Computed values

formula, space group, system, method, vacuum work function [eV], experiment
LaO2Y(11-23) slab, "R-3m, #166", -, DFT-r2SCAN, 2.41, -
VBe4, I4/mmm, (213) surface, DFT-r2SCAN, 4.37, -
MgSnZn(110) slab, "F-43m, #216", -, DFT-r2SCAN, 4.20, -
Cr3RhN, Pm-3m, (310) surface, DFT-PBEsol, 4.30, -
C3GaNb4(10-10) slab, "P6_3/mmc, #194", -, DFT-r2SCAN, 3.82, -
Nb4NiGa, P4/mcc, "(310) surface, no spin", DFT-r2SCAN, 4.10, -
GaHo5Tl2(111) slab, "I4/mcm, #140", -, DFT-r2SCAN, 3.38, -
B4WY(102) slab, "Immm, #71", -, DFT-r2SCAN, 3.57, -
SmRhBi, Pnma, (210) surface, DFT-r2SCAN, 3.64, -
HfZrO, P21/c, (102) surface, DFT-r2SCAN, 3.80, -
Al4Sr(101) slab, "I4/mmm, #139", -, DFT-r2SCAN, 2.95, "Al4Sr (body-centred tetragonal, I4/mmm): work function 3.05 eV (film, (001) face, UPS secondary electron cutoff)"
Ag3F2Se(011) slab, "Immm, #71", -, r2SCAN+rVV10, 5.53, -
AlRhSc(100) slab, "Pnma, #62", -, DFT-r2SCAN, 3.15, -
BeP2Zr3(103) slab, "Pnma, #62", -, r2SCAN+rVV10, 4.06, -
Au3Ge5Sr2(130) slab, "Ibam, #72", -, DFT-r2SCAN, 3.76, -
B2 TiRu, Pm-3m, (110) surface, DFT-r2SCAN, 4.52, -